Computed values

We ran Tersoff (force field) on orthorhombic Ge [Cmcm, orthorhombic] (remark: without LO-TO splitting) and found that its ω_max(Γ) is 319 1/cm. In experiments on Ge (Fd-3m), the highest zone-centre phonon is 300 cm⁻¹ (at room temperature, by Raman spectroscopy, on intrinsic Ge).
We ran PBE on tetragonal tin strontium titanium oxide (SnSrTi₂O₆) [P4mm, tetragonal] (remark: without LO-TO splitting) and found that its ω_max(Γ) is 837 1/cm.
We ran PBEsol on trigonal ordered Ga₀.₅Al₀.₅Sb [P3m1, trigonal] (remark: without LO-TO splitting) and found that its ω_max(Γ) is 316 1/cm.
When trigonal GeSi₂ [P-3m1, trigonal] is calculated with GFN1-xTB (tight binding) (remark: without LO-TO splitting), the ω_max(Γ) is 435 1/cm.
We ran PBE on cubic lithium fluoride (LiF) [Fm-3m, cubic] (remark: without LO-TO splitting) and found that its ω_max(Γ) is 276 1/cm. Experiment gives it a highest zone-centre phonon of 305.2 cm⁻¹.
When trigonal ordered ZnSe₀.₅Te₀.₅ [P3m1, trigonal] is calculated with PET-OMAD-S (machine-learned potential) (remark: without LO-TO splitting), the ω_max(Γ) is 210 1/cm.
When Tl [P63/mmc] (+1% biaxial strain in the (0001) plane) is calculated with PBE (remark: doubtful: the k-mesh, or the interpolation on it, may be too coarse; without LO-TO splitting), the ω_max(Γ) is 80 1/cm.
When beta-PbO2 [P42/mnm] is calculated with PBE (remark: without LO-TO splitting), the ω_max(Γ) is 581 1/cm. In the lab, it shows a highest zone-centre phonon of 653 cm⁻¹ (Raman).
When hexagonal LiGa₂ intermetallic [P6/mmm, hexagonal] is calculated with PBEsol (remark: without LO-TO splitting), the ω_max(Γ) is 262 1/cm.
We ran Stillinger-Weber (force field) on a freestanding sheet of molybdenum selenide (MoSe₂) (uniaxial strain εxx = +0.5%, x ∥ shortest lattice vector) (remark: without LO-TO splitting) and found that its ω_max(Γ) is 403 1/cm.
We ran PBE on beta-GaN (under uniaxial strain of +1.5% in the [111] direction) (remark: without LO-TO splitting) and found that its ω_max(Γ) is 510 1/cm. When unstrained GaN (F-43m) is measured, the highest zone-centre phonon is 552 cm⁻¹.
We ran PBE on Ca2OsH6 [Fm-3m] (remark: without LO-TO splitting) and found that its ω_max(Γ) is 1928 1/cm.
When trigonal Te (+1.5% biaxial strain parallel to (11-20), zero out-of-plane strain) is calculated with PET-MAD-S 1.6+D3(BJ) (machine-learned potential) (remark: without LO-TO splitting), the ω_max(Γ) is 136 1/cm. Measurements on unstrained Te (P3221) find a highest zone-centre phonon of 142 cm⁻¹ (Raman).
When tetragonal lanthanum scandium aluminum oxide (La₂ScAlO₆) [P4/mmm, tetragonal] is calculated with PET-OMat-S (machine-learned potential) (remark: without LO-TO splitting), the ω_max(Γ) is 725 1/cm.
We ran r2SCAN on trigonal ordered Ga₀.₅In₀.₅N [P3m1, trigonal] (remark: without LO-TO splitting) and found that its ω_max(Γ) is 661 1/cm.
When tetragonal FePtCo₆ intermetallic [P4/mmm, tetragonal] is calculated with MACE-MPA-0 (machine-learned potential) (remark: without LO-TO splitting), the ω_max(Γ) is 212 1/cm.
We ran PET-MAD-S 1.6 (machine-learned potential) on trigonal Ge₃N₄ [P31c, trigonal] (external pressure of 8 GPa) (remark: without LO-TO splitting) and found that its ω_max(Γ) is 936 1/cm. Experiment gives Ge3N4 (Fd-3m) at ambient pressure a highest zone-centre phonon of 854 cm⁻¹ (polycrystal, Raman).
When tetragonal NiCuAl₂ intermetallic [P4/mmm, tetragonal] (-1% (100) biaxial strain) is calculated with PBEsol (remark: without LO-TO splitting), the ω_max(Γ) is 365 1/cm.
When B2 NiAl [Pm-3m, cubic] (external pressure of 3 GPa) is calculated with MACE-MPA-0 (machine-learned potential) (remark: without LO-TO splitting), the ω_max(Γ) is 287 1/cm.
When hexagonal gallium carbide (GaC) [P6₃/mmc, hexagonal] (lattice fixed to that of NbC) is calculated with PBE (remark: doubtful; without LO-TO splitting), the ω_max(Γ) is 571 1/cm.
We ran PBE on monoclinic Tl₃AsSe₂S [Cm, monoclinic] (under uniaxial strain of +0.8% in the [001] direction) (remark: without LO-TO splitting) and found that its ω_max(Γ) is 325 1/cm.
When trigonal InGa₃Se₃S [P3m1, trigonal] is calculated with PET-OMat-S+D3(BJ) (machine-learned potential) (remark: without LO-TO splitting), the ω_max(Γ) is 310 1/cm.
When trigonal Al₂Cu intermetallic [P-3m1, trigonal] (+2% (0001) biaxial strain) is calculated with PBEsol (remark: without LO-TO splitting), the ω_max(Γ) is 339 1/cm.
We ran PBEsol on CsCl-type LuCd (remark: without LO-TO splitting) and found that its ω_max(Γ) is 116 1/cm.
When CaPb2Sb2 [P-3m1] is calculated with PET-MAD-S 1.6 (machine-learned potential) (remark: without LO-TO splitting), the ω_max(Γ) is 120 1/cm.
When orthorhombic tantalum niobium sulfide (TaNbS₅) [Pmn2₁, orthorhombic] is calculated with SevenNet-l3i5 (machine-learned potential) (remark: doubtful: it relaxed to a cell whose proportions differ from the given one's by over 8%; without LO-TO splitting), the ω_max(Γ) is 559 1/cm.
We ran PBE+D3(BJ) on 3R-WS₂ (remark: without LO-TO splitting) and found that its ω_max(Γ) is 431 1/cm. As measured, WS2 (P63/mmc) has a highest zone-centre phonon of 438.3 cm⁻¹ (powder, 300 K, infrared reflectance).
We ran PBEsol on SiGe [Ama2] (-1% uniaxial strain along [010]) (remark: without LO-TO splitting) and found that its ω_max(Γ) is 471 1/cm. In experiments on Si0.5Ge0.5 (diamond-type random alloy, Fd-3m), the highest zone-centre phonon is 490 cm⁻¹ (film, 300 K, Raman scattering).
When trigonal scandium gallium nitride (Sc₂GaN₃) [P-3m1, trigonal] (-2.25% (0001) biaxial strain) is calculated with MACE-MPA-0 (machine-learned potential) (remark: without LO-TO splitting), the ω_max(Γ) is 652 1/cm.
When tetragonal lutetium niobium oxide (LuNbO₄) [P-4m2, tetragonal] is calculated with PBE (remark: without LO-TO splitting), the ω_max(Γ) is 621 1/cm.
When rhombohedral ZnAl intermetallic [R-3m, rhombohedral] is calculated with PET-MAD-S 1.6 (machine-learned potential) (remark: without LO-TO splitting), the ω_max(Γ) is 290 1/cm.
When orthorhombic ordered Cd₀.₅Zn₀.₅Sb₂ [F222, orthorhombic] is calculated with PBE (remark: without LO-TO splitting), the ω_max(Γ) is 164 1/cm.